Calculated properties

optB86b-vdW gives MoW$_{2}$VSi$_{8}$ in Cmmm a volume of 13.4 Å³ per atom.
r²SCAN predicts that Hg$_{3}$Se$_{2}$Te in Pmm2 has a volume of 31.5 Å³ per atom.
PBEsol predicts that Ag$_{2}$Ca$_{3}$Ba in P4mm has a volume of 31.8 Å³ per atom.
r2SCAN+D3(BJ) predicts that InSbS3 in C2/m has a volume of 24.3 Å³ per atom.
SevenNet-l3i5 (machine-learned potential) predicts that ZrTa$_{2}$Ge$_{6}$ in C222 has a volume of 17.1 Å³ per atom.
PET-OMAD-S (machine-learned potential) gives PbSn$_{2}$Ca$_{3}$Te$_{6}$ in C2/m (+0.5% biaxial strain in the (001) plane) a volume of 31.9 Å³ per atom.
PET-OMat-S (machine-learned potential) gives CaSrSb$_{4}$ in P-1 (-0.5% biaxial strain in the (001) plane) a volume of 30.8 Å³ per atom.
MACE-MPA-0 (machine-learned potential) predicts that BiAg$_{3}$S$_{4}$ in C2/m has a volume of 21.3 Å³ per atom.
PBEsol gives GaAl$_{5}$Ni$_{2}$Ru$_{4}$ in I4/mmm a volume of 12.8 Å³ per atom.
r²SCAN predicts that ZrGd$_{3}$O in P-4m2 (-4.5% uniaxial strain along [001]) (remark: doubtful: the cells may be in different spin or electronic states, so their differences needn't come from the stated change) has a volume of 23.2 Å³ per atom.
PBEsol0+SOC predicts that PbSn2ZnS4 in Cm has a volume of 24.4 Å³ per atom.
PET-OMat-S (machine-learned potential) gives BaZnGe in Cmcm a volume of 28.4 Å³ per atom. In the lab, BaZnGe (P63/mmc) shows a volume of 27.68 Å³/atom (diffraction).
r2SCAN-L gives rock-salt magnesium selenide a volume of 20.2 Å³ per atom.
PET-OMat-S (machine-learned potential) gives Al$_{4}$AgSi in R-3m a volume of 18.5 Å³ per atom.
BEEF-vdW predicts that Sc2ZnAl in Pmma has a volume of 19.1 Å³ per atom.
SG4 gives AlGaN$_{2}$ in P4/nmm a volume of 8.8 Å³ per atom.
vdW-DF2 gives Cs2AuCl in R-3m a volume of 48.0 Å³ per atom.
LDA gives Bi$_{2}$S$_{2}$Te in Cm a volume of 27.0 Å³ per atom.
OFR2 predicts that GaRh$_{2}$YBC in Fmm2 has a volume of 14.4 Å³ per atom.
LDA gives TaB in Cmcm a volume of 11.0 Å³ per atom. In the lab, it shows a volume of 11.21 Å³/atom (diffraction).
r²SCAN predicts that inverse Heusler CoFe$_{2}$Si in F-43m has a volume of 10.8 Å³ per atom.
r²SCAN gives Ba2Se2S in Cmc21 a volume of 32.1 Å³ per atom.
OFR2 predicts that SnHf$_{2}$ in I4/mcm has a volume of 21.6 Å³ per atom.
r²SCAN predicts that Ni$_{2}$ZrP$_{2}$ in I4/mmm (+1% biaxial strain in the (100) plane) has a volume of 13.1 Å³ per atom.
PBEsol predicts that AgGeSiP$_{3}$ in Cm has a volume of 19.8 Å³ per atom.
HSE06 predicts that Ge$_{7}$Si in Cm has a volume of 22.6 Å³ per atom.
PBEsol gives CuMnCr$_{10}$ in C2/m a volume of 11.1 Å³ per atom.
r²SCAN gives double perovskite ScNaCs$_{2}$Br$_{6}$ in Fm-3m a volume of 34.2 Å³ per atom.
SCAN gives Al$_{2}$Nb$_{2}$Ti in P4/mbm a volume of 16.9 Å³ per atom.
LAK gives Hf2Pd3Ag in P4mm a volume of 18.2 Å³ per atom.
PET-OMat-S (machine-learned potential) predicts that Ni4SiAs3 in P-6m2 has a volume of 14.0 Å³ per atom.
PBEsol gives Ta$_{4}$Sr$_{2}$Pb$_{5}$BaO$_{18}$ in P-6 a volume of 15.9 Å³ per atom.